Simulation summary

rev-vdW-DF2 predicts that MgGe2SnS5 (P3m1) has a mean atomic volume of 21.0 Å³/atom. HSE06 gives sarcopside-type Ni₃P₂O₈ (at a pressure of 6 GPa) a maximum local spin moment of 1.744 μ_B. mBJ predicts that rhombohedral Bi₂FeAlO₆ (R3) ((0001)-plane biaxial strain: +1%) (remark: not the ground state) has a maximum local spin moment of 4.123 μ_B. LDA predicts that monoclinic La₂LuAlO₆ (C2/m) (+1.6% strain applied along the [001] axis) has an electron effective mass m* of 1.11 mₑ. HSEsol gives tetragonal In₃GaSe₄ (I-42m) (constrained to the In₃GaTe₄ lattice) a computed electronic band gap of 0.53 eV. PBEsol gives monoclinic Fe₂CoPd₂Ni₃ (C2/m) a magnetic moment of 1.26 Bohr magnetons per atom. EAM (force field) predicts that β-TiPt has a polycrystalline shear modulus in the Voigt-Reuss-Hill approximation of 27.62 GPa, a VRH Young's modulus of 78.60 GPa, a c11 of 173.5 GPa, a c12 of 167.7 GPa, a c44 of 78.65 GPa and an isotropic Poisson ratio (VRH) of 0.423. PET-OMat-S (machine-learned potential) predicts that hexagonal close-packed rhenium (remark: without LO-TO splitting) has a highest-frequency Γ mode without LO–TO splitting of 110 cm⁻¹. PBE predicts that tetragonal SrRuO₃ (SRO) (P4/mbm) (remark: doubtful) has a degree of spin polarisation around E_F of -33.43 %. r2SCAN+D3(BJ) predicts that orthorhombic Sn₇ZnO₈ (Pmm2) ((001)-plane biaxial strain: -1.5%) has a computed electronic band gap of 0.72 eV. r2SCAN+rVV10 gives hexagonal InGaSe₂ (P6₃mc) a computed electronic band gap of 0.79 eV. PBEsol predicts that CdTi4P4S (I4/mmm) has a density of states within about 0.2 eV of the Fermi energy of 0.753 states/eV per atom. Experimentally, unstrained Ga2O3 (α, corundum, R-3c) has a band gap of 5.1 eV. optB88-vdW gives corundum-type gallium oxide ((0001)-plane biaxial strain: -1.2%) a computed electronic band gap of 3.07 eV. When unstrained BN (h-BN, P63/mmc) is measured, the band gap is 5.9 eV (approximate). LDA predicts that h-boron nitride ((0001)-plane biaxial strain: +1.5%) has a computed electronic band gap of 3.21 eV. Measurements on ZrTe2 (P-3m1) find a = 3.95, c = 6.63 Å (octahedral coordination) and a density of 6.38 g/cm³. PBE+D3(BJ) gives trigonal ZrTe₂ (zirconium ditelluride) (P-3m1) a unit cell dimension a of 3.866 Å, a lattice parameter c of 6.518 Å, a density of 6.820 g/cm^3 and a mean nearest-neighbour (NN) spacing of 2.881 Å. PBE+U gives monoclinic Mg₄GdZn₈ (C2/m) a magnetic moment of 0.00 Bohr magnetons per atom. PBE predicts that a nanosheet of SnPtSe₄ (uniaxial strain of -1.2% in the sheet plane, transverse to the shortest primitive vector) has an electron affinity χ of 4.65 eV. PBE predicts that TaSi3C4 (P3m1) (+1.6% uniaxial strain along [0001], other dimensions held) has a density of states within about 0.2 eV of the Fermi energy of 0.367 states/eV per atom. PBEsol predicts that orthorhombic In₄PAs₃ (I2₁2₁2₁) has an energy relative to the P-4m2 ordering of -0.956 meV/atom. optB88-vdW gives Ge2BiSb3Se8 (C222) a formation energy of -0.19 eV per atom. PBE predicts that L12 ZrIr3 (Pm-3m) has a bulk modulus K of 271 GPa. PBEsol predicts that orthorhombic Pt₃Pd (Cmmm) has a mean atomic volume of 14.9 Å³/atom. HSEsol predicts that orthorhombic GeC₂O₆ (C222) has a computed electronic band gap of 5.80 eV. PBE+D3(BJ) predicts that hexagonal WMoS₄ (P-6m2) (ε = +3.6% along [0001], all other strain components zero) has a lowest zone-center optical phonon frequency (negative if imaginary) of 24.63 cm⁻¹ and a direction-averaged optical dielectric constant of 11.45. PBEsol predicts that monoclinic Al₄PAs₂Sb (Pm) (remark: doubtful) has a direction-averaged optical dielectric constant of 10.11. WC gives monoclinic Cu₃Al₅ (Pm) a density of states within about 0.2 eV of the Fermi energy of 0.301 states/eV per atom. PBE gives tetragonal PtPb₃Se₃Te (P4/mmm) a density of states within about 0.2 eV of the Fermi energy of 0.329 states/eV per atom. Measurements on TiB2 (P6/mmm) find a shear modulus of 238 GPa (typical polycrystalline ceramic, density 4.48 g/cm3), a Young's modulus of 560 GPa (hexagonal), a C11 of 690 GPa (hexagonal, single crystal, 298 K), a C12 of 49 GPa (by resonant ultrasound spectroscopy, on a single crystal), a C13 of 99 GPa (hexagonal) and a C33 of 432 GPa (single crystal, dynamic resonance). PET-OMat-S (machine-learned potential) predicts that hexagonal titanium diboride has a polycrystalline shear modulus in the Voigt-Reuss-Hill approximation of 247.1 GPa, a VRH Young's modulus of 556.4 GPa, a c11 of 631.6 GPa, a c12 of 76.52 GPa, a c13 of 98.97 GPa and a c33 of 442.1 GPa. r2SCAN predicts that orthorhombic PdNiSi₂ (Pmc2₁) has a density of states within about 0.2 eV of the Fermi energy of 0.244 states/eV per atom. PBE gives trigonal Ge₃S₂Te (P-3m1) a bulk modulus K of 58 GPa. PET-OMat-S (machine-learned potential) predicts that CdHgSeTe (P3m1) has a mean atomic volume of 33.6 Å³/atom. r2SCAN predicts that cubic BaCaZrTiO₆ (F-43m) (constrained to the BaSrZrTiO₆ lattice) has a computed electronic band gap of 2.87 eV.